{"compound": "Cu3CoNi2P3", "space_group": "Amm2", "method": "PET-MAD-S 1.6 (machine-learned potential)", "cell volume per atom [A^3/atom]": 11}
{"compound": "monoclinic Li₄CuCoO₄", "space_group": "P2/m", "system": "(001) biaxial strain, ε = +1%", "method": "MACE-MPA-0 (machine-learned potential)", "cell volume per atom [A^3/atom]": 10}
{"compound": "monoclinic InTaS₂Se₂", "space_group": "Pm", "method": "PBE+D3(BJ)", "cell volume per atom [A^3/atom]": 23}
{"compound": "simple cubic germanium", "method": "MACE-MPA-0 (machine-learned potential)", "cell volume per atom [A^3/atom]": 20, "expt.": "Ge (Fd-3m): volume = 22.64 Å³/atom (298 K, diffraction)"}
{"compound": "Ir3Ge7-type molybdenum antimonide", "system": "uniaxial [111] strain of +1%", "method": "r²SCAN", "cell volume per atom [A^3/atom]": 22}
{"compound": "trigonal strontium cerate (SrCeO₃)", "space_group": "P3m1", "method": "MACE-MPA-0 (machine-learned potential)", "cell volume per atom [A^3/atom]": 16}
{"compound": "rhombohedral Sc₂GaAlO₆", "space_group": "R3", "method": "PBE", "cell volume per atom [A^3/atom]": 11}
{"compound": "orthorhombic BVO", "method": "PET-OMat-S (machine-learned potential)", "cell volume per atom [A^3/atom]": 14, "expt.": "volume = 13.51 Å³/atom (diffraction)"}
{"compound": "MnS2", "space_group": "Pnnm", "system": "+1.5% uniaxial strain along [100]", "method": "PBEsol", "cell volume per atom [A^3/atom]": 14, "expt.": "unstrained MnS2 (Pa-3): volume = 18.76 Å³/atom (diffraction)"}
{"compound": "NbWO5", "space_group": "I4mm", "system": "at 8 GPa", "method": "r²SCAN", "cell volume per atom [A^3/atom]": 17}
{"compound": "LaYCo4Au4As4", "space_group": "Pm", "system": "+1% uniaxial strain along [100]", "method": "PBEsol", "cell volume per atom [A^3/atom]": 17}
{"compound": "monoclinic ZnAl₆SnN₈", "space_group": "Pm", "system": "uniaxial [010] strain of -1.5%", "method": "PBE", "cell volume per atom [A^3/atom]": 11}
{"compound": "monoclinic BeZn₃Te₄", "space_group": "Cm", "system": "uniaxial [001] strain of +3%", "method": "MACE-MPA-0 (machine-learned potential)", "cell volume per atom [A^3/atom]": 28}
{"compound": "monoclinic InAl₃PAs₃", "space_group": "Cm", "method": "GFN1-xTB (tight binding)", "cell volume per atom [A^3/atom]": 23}
{"compound": "orthorhombic Si₂CGe", "space_group": "Pmn2₁", "method": "MACE-MPA-0 (machine-learned potential)", "remark": "doubtful: it relaxed to a cell whose proportions differ from the given one's by over 8%", "cell volume per atom [A^3/atom]": 15}
{"compound": "monoclinic selenium (Se)", "space_group": "C2/m", "method": "PBEsol", "cell volume per atom [A^3/atom]": 22, "expt.": "Se (P21/c): volume = 28.47 Å³/atom (173 K, diffraction)"}
{"compound": "molybdenum (Mo)", "method": "PET-OMAD-S (machine-learned potential)", "cell volume per atom [A^3/atom]": 15, "expt.": "volume = 15.57 Å³/atom (diffraction)"}
{"compound": "trigonal TaW₅CN₅", "space_group": "P3m1", "method": "PBEsol", "cell volume per atom [A^3/atom]": 11}
{"compound": "orthorhombic ZrTa₂Si₆", "space_group": "C222", "system": "(010) biaxial strain, ε = -1.6%", "method": "r²SCAN", "cell volume per atom [A^3/atom]": 15}
{"compound": "tetragonal LaNbS₄", "space_group": "I4̄m2", "system": "under 3 GPa", "method": "PBEsol", "cell volume per atom [A^3/atom]": 26}
{"compound": "β-quartz silica", "system": "uniaxial [0001] strain of +3%", "method": "PBEsol", "cell volume per atom [A^3/atom]": 14, "expt.": "unstrained SiO2 (P6222): volume = 13.23 Å³/atom (diffraction)"}
{"compound": "orthorhombic ZrPbSi₂O₈", "space_group": "Pmmm", "method": "PET-MAD-S 1.6 (machine-learned potential)", "cell volume per atom [A^3/atom]": 11}
{"compound": "rhombohedral lanthanum ferrite", "system": "ferromagnetic order", "method": "PBE", "cell volume per atom [A^3/atom]": 12, "expt.": "LaFeO3 (Pnma): volume = 12.11 Å³/atom (diffraction)"}
{"compound": "Mo4S7Se", "space_group": "Cm", "system": "+1.5% uniaxial strain along [010]", "method": "r2SCAN+D3(BJ)", "cell volume per atom [A^3/atom]": 18}
{"compound": "AuO2", "space_group": "Cmcm", "method": "PBE+D3(BJ)", "cell volume per atom [A^3/atom]": 14}
{"compound": "rhombohedral PbHg₆Te₇", "space_group": "R3m", "method": "PBE", "cell volume per atom [A^3/atom]": 38}
{"compound": "tetragonal ordered Ga₀.₂Al₀.₈P", "space_group": "I4̄m2", "system": "(001) biaxial strain, ε = -1%", "method": "PET-MAD-S 1.6 (machine-learned potential)", "cell volume per atom [A^3/atom]": 20}
{"compound": "monoclinic CoNiGeSi", "space_group": "P2₁", "method": "PBE", "cell volume per atom [A^3/atom]": 12}
{"compound": "trigonal SnW₂MoS₈", "space_group": "P3m1", "method": "PBE+D3(BJ)", "cell volume per atom [A^3/atom]": 18}
{"compound": "orthorhombic NbMo", "space_group": "Cmmm", "method": "PBEsol", "cell volume per atom [A^3/atom]": 16}
{"compound": "tetragonal ZrGa₃", "space_group": "I4/mmm", "method": "r²SCAN", "cell volume per atom [A^3/atom]": 17, "expt.": "volume = 17.21 Å³/atom (diffraction)"}
{"compound": "rhombohedral Mn₂Ni₄AuSi", "space_group": "R3̄m", "method": "SevenNet-l3i5 (machine-learned potential)", "cell volume per atom [A^3/atom]": 12}